Simulation summary

Task: estimate the DFT-LDA result for KNaF<sub>2</sub> (R-3m, #166).
Answer: volume 21 Å³/atom

Task: estimate the r2SCAN meta-GGA result for Sc<sub>2</sub>NiAl<sub>8</sub> (P4/mmm, #123).
Answer: volume 16 Å³/atom

Task: estimate the DFT-LDA result for half-Heusler YNiSb.
Answer: volume 20 Å³/atom
When it is measured, the volume is 20.96 Å³/atom (diffraction).

Task: estimate the SevenNet-l3i5 (machine-learned potential) result for Cs<sub>3</sub>AgTe (P6<sub>3</sub>/m, #176).
Answer: volume 50 Å³/atom

Q: What does r2SCAN meta-GGA give for AlGaN<sub>2</sub> (P4/nmm, #129) (m/n superlattice, m = 2, n = 2)?
A: The volume is 9 Å³/atom.

Q: What does MS1 give for Sr4Au2AsP (P2/m)?
A: The volume is 33 Å³/atom.

Task: estimate the PBE0-1/3 result for ZrSn<sub>2</sub>C<sub>3</sub> (Imm2, #44).
Answer: volume 16 Å³/atom

Q: What does r2SCAN meta-GGA give for K<sub>2</sub>EuCdBiSb (I2<sub>1</sub>2<sub>1</sub>2<sub>1</sub>, #24)?
A: The volume is 37 Å³/atom.

Task: estimate the MACE-MPA-0+D3(BJ) (machine-learned potential) result for AlHfTaO<sub>6</sub> (P4<sub>2</sub>nm, #102).
Answer: volume 11 Å³/atom

Task: estimate the CAM-B3LYP result for GaN (R3m, #160) (under an applied pressure of 5 GPa).
Answer: volume 11 Å³/atom
Experiment gives GaN (P63mc) at ambient pressure a volume of 11.52 Å³/atom (diffraction).

Q: What does HSE12s+SOC give for La<sub>4</sub>ZrPb<sub>3</sub>O<sub>4</sub> (I4mm, #107)?
A: The volume is 24 Å³/atom.

Q: What does PET-OMat-S (machine-learned potential) give for Cd<sub>2</sub>Zn<sub>3</sub>Se<sub>5</sub> (I-4m2, #119)?
A: The volume is 26 Å³/atom.

Q: What does DFT (PBEsol) give for Co<sub>9</sub>Cu<sub>2</sub>Pd (Immm, #71)?
A: The volume is 11 Å³/atom.

Task: estimate the SevenNet-l3i5+D3(BJ) (machine-learned potential) result for Cs3KS2 (P-4m2).
Answer: volume 42 Å³/atom

Task: estimate the GFN1-xTB (tight binding) result for Sn<sub>3</sub>Si<sub>5</sub> (Cm, #8).
Answer: volume 25 Å³/atom

Task: estimate the r2SCAN+D3(BJ)-ATM+SOC result for AcAlF6 (R-3m) (at 8 GPa).
Answer: volume 11 Å³/atom

Task: estimate the optB86b-vdW result for IrPt2Al3 (Cmmm).
Answer: volume 14 Å³/atom

Task: estimate the DFT-LDA result for K<sub>4</sub>CdAsP (R3m, #160).
Answer: volume 34 Å³/atom

Q: What does HSE12 give for Sc4C2SSe (P-6m2)?
A: The volume is 16 Å³/atom.

Task: estimate the MACE-MPA-0 (machine-learned potential) result for Ti5MoCo4 (P4/mmm) (-0.75% biaxial strain in the (110) plane).
Answer: volume 14 Å³/atom

Task: estimate the DFT (PBEsol) result for In<sub>2</sub>AlAsSb<sub>2</sub> (P3m1, #156) (under biaxial strain of +2% in the (0001) plane).
Answer: volume 31 Å³/atom

Q: What does HSE06 hybrid DFT give for SrLaPd2P2 (P-3m1)?
A: The volume is 21 Å³/atom.

Q: What does r2SCAN meta-GGA give for InGa2N3 (Imm2) (at 5 GPa)?
A: The volume is 12 Å³/atom.

Task: estimate the r2SCAN+rVV10 result for NbZn<sub>2</sub> (P6/mmm, #191).
Answer: volume 15 Å³/atom
Experiment gives NbZn2 (P63/mmc) a volume of 15.02 Å³/atom (diffraction).